- willemite-II Si3N4 in I-43d, +1.2% uniaxial strain along [111]: PBE volume 9.8 Å³/atom [lab value: unstrained Si3N4 (P63/m): volume = 10.39 Å³/atom (200 K, diffraction)]
- γ-TaNO, uniaxial strain ∥ [001]: +1.6%: PBEsol volume 13.5 Å³/atom [lab value: unstrained TaNO (C2/m): volume = 13.51 Å³/atom (diffraction)]
- 4H-carborundum in P6_3mc, #186, +1.5% equibiaxial strain in (0001): MEAM (force field) (remark: without LO-TO splitting) highest zone-center phonon 1180 cm-1 [lab value: unstrained SiC (3-layer polytype, F-43m): highest zone-centre phonon = 795 cm⁻¹ (Raman)]
- K5LiS6 in Amm2, #38: r2SCAN (remark: doubtful: the result may have an error that comes from the set-up or the analysis) electron effective mass 0.56 m_e
- ZnCd3S4 in Cm, +2% uniaxial strain along [001]: Stillinger-Weber (force field) volume 23.8 Å³/atom
- Mg14SnSb in Amm2, #38: PBEsol lattice constant a 10.08 Å, lattice constant b 6.800 Å, lattice constant c 10.62 Å, density 2.648 g/cm³, mean distance to the nearest neighbour 3.113 Å, shortest distance from Sn to its first shell of neighbours 3.126 Å
- orthorhombic lanthanum scandium oxide in Pnma, #62: PET-MAD-S 1.6 (machine-learned potential) volume 13.3 Å³/atom [lab value: volume = 13.31 Å³/atom (diffraction)]
- TiTaO4 in Pnc2, #30, using the ScTaO4 cell parameters: PBEsol density of states within about 0.4 eV of the Fermi level 0.502 states/eV per atom, spin polarisation near the Fermi level 67.58 %, largest spin moment on one atom 0.537 μB
- lanthanum silver oxysulfide in P3m1, #156, sheared by +6.75% between the [1-100] and [0001] axes: PBE calculated smallest direct gap 0.175 eV
- AgZn in P4/mmm, #123, starting from the P4/mmm structure: PBE density of states within about 0.2 eV of the Fermi level 0.243 states/eV per atom, mean Fermi velocity 14.34 10⁵ m/s
- BeCd2O3 in Imm2, #44: PBE density 6.060 g/cm³, mean distance to the nearest neighbour 1.857 Å, lattice constant a 3.194 Å, lattice constant b 9.971 Å, lattice constant c 4.850 Å, mean distance from the Cd site to its 4 nearest neighbours 2.219 Å
- KAlZr2O6 in Amm2: PBEsol (remark: doubtful) hole mass (harmonic mean over directions) 2.424 m_e
- Mg2ZnO3 in P-3m1, #164, +2.4% equibiaxial strain in (0001): PBE0@PBE calculated band gap 5.38 eV
- A-site-ordered perovskite calcium copper titanium oxide, +1.5% biaxial strain parallel to (111), zero out-of-plane strain: PBEsol calculated band gap 0.00 eV [lab value: unstrained CaCu3Ti4O12 (Im-3): band gap = 1.27 eV (indirect)]
- bcc elemental iron in Im-3m, #229, uniaxial strain ∥ [001]: -2.4%: LAK magnetic moment 2.58 μB/atom [lab value: unstrained Fe (bcc, Im-3m): saturation moment per atom = 2.2 μB]
- InGaNAs in P3m1, #156: PBE density of states within about 0.2 eV of the Fermi level 0.308 states/eV per atom, shear modulus (Hill average) 21.26 GPa, Young's modulus (Hill average) 57.61 GPa, elastic constant C11 78.78 GPa, elastic constant C12 50.87 GPa, elastic constant C13 54.82 GPa
- ZrMoS4 in P-6m2, #187, -2.4% biaxial strain parallel to (0001), zero out-of-plane strain: LDA energy relative to the unstrained cell 17.93 meV/atom, mean in-plane stress, positive in tension -6.412 GPa
- Ga2TeSe in P63mc: r2SCAN+D3(BJ) elastic constant C13 8.39 GPa, elastic constant C33 35.38 GPa, elastic constant C44 9.75 GPa
- ordered Zr0.2Hf0.8N in Immm, #71: PET-OMAD-S (machine-learned potential) shear modulus (Hill average) 153.8 GPa, Young's modulus (Hill average) 385.7 GPa, Poisson's ratio (Hill average) 0.254, longitudinal speed of sound in a polycrystal 6.061 km/s, transverse speed of sound in a polycrystal 3.481 km/s, elastic Debye temperature 510.7 K
- ZrPbPBr, 2D sheet: r2SCAN density of states within about 0.2 eV of the Fermi level 0.355 states/eV per atom
- TiSnS4 in Imma, -0.75% biaxial strain in the (100) plane: PBE calculated band gap 0.00 eV
- Ba4ZrTiSn2O12 in I4/mmm, +2% biaxial strain in the (100) plane, other dimensions held: rigid-ion Morse (force field) energy relative to the unstrained cell 12.60 meV/atom, mean in-plane stress, positive in tension 6.923 GPa
- w-boron nitride, +1.5% biaxial strain parallel to (0001), zero out-of-plane strain: PBE+D3(BJ) energy relative to the unstrained cell 8.113 meV/atom, mean in-plane stress, positive in tension 15.19 GPa
- HfRu2NiSi4 in Pm, #6: r2SCAN (remark: doubtful: it includes the strain energy of another functional's geometry) formation energy -0.45 eV/atom